| crystal | space group | case | functional | remark | result | experiment |
|---|---|---|---|---|---|---|
| AlGa3AsSb3 | P3m1 | - | r²SCAN | - | a 4.255 Å; c-axis lattice parameter 14.04 Å; density 5.101 g/cc; mean distance to the closest neighbouring atom 2.583 Å; distance from antimony to the closest atom in its first coordination shell 2.626 Å; longest center-to-vertex distance in the Sb coordination polyhedron 2.678 Å | - |
| C₄H₅BrN₂O | P1̄, no. 2 | at 3 GPa | rVV10 | - | calculated smallest direct gap 3.272 eV | - |
| Mg2YSbO6 | R3 | - | LDA | - | V/N 11.4 A^3/atom | - |
| Mg₄In₄Ge | Cm, no. 8 | - | PET-OMAD-S (machine-learned potential) | without LO-TO splitting | highest-frequency Γ mode without LO–TO splitting 222 cm^-1 | - |
| AgRu₇ | Fm3̄m, no. 225 | on the lattice of AgAl7 | r²SCAN | - | mean distance to the closest neighbouring atom 2.833 Å; average distance from the Ru site to its 12 nearest neighbors 2.833 Å | - |
| AuRh₇ | Fm3̄m, no. 225 | - | PET-MAD-S 1.6 (machine-learned potential) | - | V/N 14.2 A^3/atom | - |
| BaYRe₄P₄ | P4/mmm, no. 123 | at 3 GPa | HSE12s | - | calculated band gap 0.00 eV | - |
| A15 V₃Au | - | -1% uniaxial strain along [001] | CHGNet 0.3.0 (machine-learned potential) | - | V/N 14.5 A^3/atom | unstrained V3Au (Pm-3m): volume = 15.57 Å³/atom (diffraction) |